Computed values

crystal; symmetry; system; functional; result; experimental value
CoAl; P4/mmm; under -0.5% of biaxial strain in the (001) plane; DFT-PBE; "lattice constant a 2.837 Å; lattice constant c 2.864 Å"; -
rh-In₂O₃; -; -; DFT-PBEsol; "lattice constant a 5.518 Å; lattice constant c 14.55 Å"; a = 5.487, c = 14.51 Å (diffraction)
Zn5S3Se2; Cm; -; DFT-PBE; "lattice constant a 13.04 Å; lattice constant b 3.933 Å; lattice constant c 9.637 Å; β of the conventional cell 119.5 °"; -
spinel Na₂MoO₄; -; -; DFT-r2SCAN; lattice constant a 9.054 Å; a = 9.109 Å (298 K, time-of-flight neutron powder diffraction)
gallium aluminum arsenide GaAl₂As₃; -; (100) slab, approximately 10 Å thick, {110} in cubic notation; DFT-PBE; "lattice constant a 5.740 Å; lattice constant b 12.19 Å; mean distance to the nearest neighbour 2.467 Å; height between the outermost atoms 8.587 Å"; -
hcp Hf; P6₃/mmc; -; DFT-PBEsol; "lattice constant a 3.164 Å; lattice constant c 5.000 Å; density 13.67 g/cm³; mean distance to the nearest neighbour 3.097 Å; shortest distance between two atoms 3.097 Å"; a = 3.2 Å (hexagonal), density 13.36 g/cm³ (298 K, theoretical (fully dense))
thiospinel ZnCr₂S₄; -; -; DFT-PBE; "lattice constant a 10.03 Å; density 3.914 g/cm³; mean distance to the nearest neighbour 2.370 Å; mean distance from Zn to its 4 nearest neighbours 2.356 Å"; a = 9.974 Å (kalininite), density 4.045 g/cm³ (kalininite, spinel, natural mineral with minor Cu, V and Sb, calculated from X-ray cell)
cobalt silicide CoSi₂; -; (111) slab, thickness: approx. 12 Å; DFT-PBEsol; "lattice constant a 3.756 Å; mean distance to the nearest neighbour 2.282 Å; height between the outermost atoms 10.46 Å"; -